[GLLB-SC] magnesium cadmium telluride MgCdTe₂ (space group #156), P = 4 GPa: hole effective mass m_h* harmonically averaged over directions = 0.381 m₀
[PBE] tungsten rhenium oxide WReO₆ (space group #123), using the WMoO₆ cell parameters: average nearest-neighbor distance = 1.901 angstrom, average of the 6 shortest interatomic distances from the Re site = 1.902 angstrom
[LDA] beta-quartz SiO₂: unit-cell parameter a = 5.026 angstrom, length of lattice vector c = 5.512 angstrom, density = 2.482 g/cm3, average nearest-neighbor distance = 1.599 angstrom, shortest interatomic distance involving Si = 1.599 angstrom; vs experimental value: a = 5.01, c = 5.446 Å (β-quartz), density = 2.53 g/cm³ (β-quartz, high-temperature form)
[MACE-MPA-0 (machine-learned potential)] TiWCo₄ intermetallic (space group #166): modulus of rigidity (Hill average) = 84.23 GPa, aggregate Young's modulus Y (VRH) = 221.2 GPa, C11 = 330.5 GPa, C12 = 157.7 GPa, C13 = 129.8 GPa, C33 = 287.9 GPa
[PET-OMat-S (machine-learned potential)] AuCuSn₈ intermetallic (space group #21): modulus of rigidity (Hill average) = 10.69 GPa, aggregate Young's modulus Y (VRH) = 29.83 GPa
[PBEsol] manganese tin tantalum oxide MnSnTa₂O₈ (space group #12), magnetic moments reversed on every other (010) plane: calculated bandgap energy = 0.91 eV
[PBEsol] BiS2 (space group C2/m), -1.6% uniaxial strain along [100]: mean atomic volume = 23.1 Å³ per atom
[PBE+D3(BJ)] WSSe (space group #160): mean atomic volume = 18.5 Å³ per atom
[SevenNet-l3i5 (machine-learned potential)] In₂PAs (space group #115), P = 4 GPa: lowest zone-centre optic mode frequency (negative when imaginary) = 58.55 cm⁻¹
[PET-MAD-S 1.6+D3(BJ) (machine-learned potential)] zirconium chloride ZrCl₄ (space group #13), biaxial ε_∥ = +1.2%, (010) plane: mean atomic volume = 27.8 Å³ per atom; vs experimental value: unstrained ZrCl4 (P2/c): volume = 27.82 Å³/atom (diffraction)
[PET-OMat-S (machine-learned potential)] Ta₃WMo₃ intermetallic (space group #160), biaxial ε_∥ = -0.75%, (0001) plane: mean atomic volume = 16.6 Å³ per atom
[rev-vdW-DF2] Ge₃Ga₂Te₆ (space group #160): DOS near E_F (about ±0.4 eV) = 0.321 states/eV per atom
[PBE] ZrSeTe, free-standing 2D crystal: electron work function = 4.89 eV
[HSEsol] lanthanum niobium oxide LaNbO₄ (space group #115): calculated smallest valence-to-conduction band gap at the same k-point = 3.252 eV; vs experimental value: LaNbO4 (monoclinic fergusonite, C2/c): band gap = 4.35 eV (powder, UV-vis diffuse reflectance)
[PBE] MnBi intermetallic (space group #194): DOS near E_F (about ±0.2 eV) = 0.489 states/eV per atom, spin polarization ratio near the Fermi energy = 4.15 %, maximum local spin moment = 3.463 μ_B; vs experimental value: ordered moment = 3.8 μB (NiAs type, powder, for Mn, 293 K, magnetic form factor extrapolated to zero scattering vector, neutron diffraction)
[PBE+D3(BJ)] B1 KF, -2% strain applied along the [001] axis: mean atomic volume = 18.9 Å³ per atom; vs experimental value: unstrained KF (Fm-3m): volume = 19.11 Å³/atom (diffraction)